Simulation summary

* triclinic Ba3Sc2ZrS5O4 (space group P1, triclinic): DFT-PBEsol V/N 20.0 Å³ per atom
* tetragonal K2CaCdP2 (space group P-4m2, tetragonal): DFT (LDA) V/N 25.8 Å³ per atom
* BaMn2SbAs (space group I4mm): DFT (r2SCAN) (remark: not the ground state; doubtful: it relaxed to a cell whose proportions differ from the given one's by over 8%) V/N 26.4 Å³ per atom
* tetragonal CO2 (space group P4_2/mnm, tetragonal): SevenNet-0+D3(BJ) (machine-learned potential) V/N 14.4 Å³ per atom [measured: CO2 (Pa-3): volume 14.82 Å³/atom (150 K, diffraction)]